{"formula": "TbH2Br", "sg": "R-3m", "xc": "rev-vdW-DF2", "remark": "4f moments left out", "magnetic moment [μB/atom]": 0.0}
{"formula": "Cl4Cs6O", "sg": "R-3c, rhombohedral", "xc": "DFT-r2SCAN", "volume [Å³/atom]": 39, "lab value": "volume = 38.18 Å³/atom (diffraction)"}
{"formula": "Fe2CoSn", "sg": "F-43m", "case": "interstitial F", "xc": "DFT-r2SCAN", "volume that one added F atom takes up [Å³]": 18.0, "change of the cell's net moment with one F atom added [μB]": 2.12}
{"formula": "Cd4OS3", "sg": "Pmn21", "case": "(120) surface", "xc": "DFT-r2SCAN", "surface energy [J/m2]": 0.5}